{"formula": "HfSi₂GeO₈", "sg": "No. 71", "xc": "HSE06+BSE", "refractive index at 589 nm with excitons": 1.965}
{"formula": "Ta₅ZrC₃", "sg": "No. 156", "xc": "r2SCAN", "density [g/cm³]": 13.35, "mean distance to the nearest neighbour [Å]": 2.204, "lattice constant a [Å]": 3.136, "lattice constant c [Å]": 15.07, "mean distance from the Zr site to its 3 nearest neighbours [Å]": 2.298}
{"formula": "Sn₂GeSiO₈", "sg": "No. 12", "xc": "rigid-ion Morse (force field)", "bulk modulus [GPa]": 253}
{"formula": "HfTiCoNi", "sg": "No. 38", "xc": "PBEsol", "calculated band gap [eV]": 0.0}
{"formula": "NaZn₂AlTe₄", "sg": "No. 121", "xc": "mBJ", "electron effective mass [m_e]": 0.21}
{"formula": "CdSbI", "sg": "No. 11", "xc": "PET-OMAD-S+D3(BJ) (machine-learned potential)", "remark": "doubtful", "lowest optical phonon at the zone centre (negative if imaginary) [cm⁻¹]": 13.34}
{"formula": "Mn₂CoGa", "sg": "No. 216", "xc": "r2SCAN", "remark": "doubtful: the run may have ended in a false, metastable or unconverged electronic or spin state", "lowest optical phonon at the zone centre (negative if imaginary) [cm⁻¹]": 169.3}
{"formula": "HfSi (hafnium monosilicide)", "sg": "No. 216", "xc": "LDA", "remark": "doubtful: it includes the strain energy of another functional's geometry", "formation energy [eV/atom]": 0.7, "expt.": "HfSi (Pnma): formation enthalpy -142 kJ/mol (298 K)"}
{"formula": "ScTaO4", "sg": "C2/m", "xc": "LDA", "calculated band gap [eV]": 3.6}
{"formula": "BaCa₂S₃", "sg": "No. 71", "xc": "LDA", "volume [Å³/atom]": 25}
{"formula": "CaAgP", "sg": "P63/mmc", "xc": "LDA", "formation energy [eV/atom]": -0.8}
{"formula": "ZnSnF6", "sg": "R-3", "case": "-3% biaxial strain in the (0001) plane", "xc": "HSE06+BSE", "binding energy of the lowest direct exciton [eV]": 1.169, "refractive index at 589 nm with excitons": 1.568}
{"formula": "ZnInAsSe", "sg": "No. 160", "case": "+1% (0001) biaxial strain, out-of-plane dimension fixed", "xc": "MACE-MPA-0 (machine-learned potential)", "energy relative to the unstrained cell [meV/atom]": 2.070, "mean in-plane stress, positive in tension [GPa]": 1.208}
{"formula": "LaSb₂O₄Br", "sg": "No. 123", "xc": "PBEsol", "formation energy [eV/atom]": -2.0}
{"formula": "SrPbF₆ (strontium hexafluoroplumbate)", "sg": "No. 225", "xc": "SCAN+rVV10", "volume [Å³/atom]": 22, "expt.": "SrPbF6 (P42/mmc): volume 15.20 Å³/atom (diffraction)"}
{"formula": "HfZrCu", "sg": "No. 123", "xc": "r²SCAN+rVV10", "formation energy [eV/atom]": -0.1}
{"formula": "wolframite indium tantalate", "xc": "HSE06", "calculated band gap [eV]": 5.3}
{"formula": "Si₄S₇O", "sg": "No. 1", "case": "using the Ge₄S₇O cell parameters", "xc": "HSE06+BSE", "binding energy of the lowest direct exciton [eV]": 0.624, "energy of the lowest bright exciton [eV]": 3.417, "refractive index at 589 nm with excitons": 2.368}
{"formula": "Ba₃CdO₄", "sg": "No. 65", "xc": "PBEsol+D3", "formation energy [eV/atom]": -2.3}
{"formula": "InGa₆P₇", "sg": "No. 160", "case": "+2% (0001) biaxial strain, out-of-plane dimension fixed", "xc": "r2SCAN", "energy relative to the unstrained cell [meV/atom]": 10.45, "mean in-plane stress, positive in tension [GPa]": 3.806}
{"formula": "VO₂ (vanadium dioxide)", "sg": "No. 186", "xc": "BEEF-vdW", "magnetic moment [μB/atom]": 0.3}
{"formula": "SiTeS", "sg": "No. 24", "xc": "PET-MAD-S 1.6 (machine-learned potential)", "bulk modulus [GPa]": 24}
{"formula": "6H-SiC", "sg": "P63mc", "case": "+1% biaxial strain in the (10-10) plane, other dimensions held", "xc": "r2SCAN", "remark": "without LO-TO splitting", "highest zone-center phonon [cm-1]": 932, "expt.": "unstrained SiC (3-layer polytype, F-43m): highest zone-centre phonon 795 cm⁻¹ (Raman)"}
{"formula": "ZnSnP₂ (zinc tin phosphide)", "sg": "No. 115", "xc": "HSE06", "calculated band gap [eV]": 1.3, "expt.": "ZnSnP2 (I-42d): band gap 1.66 eV"}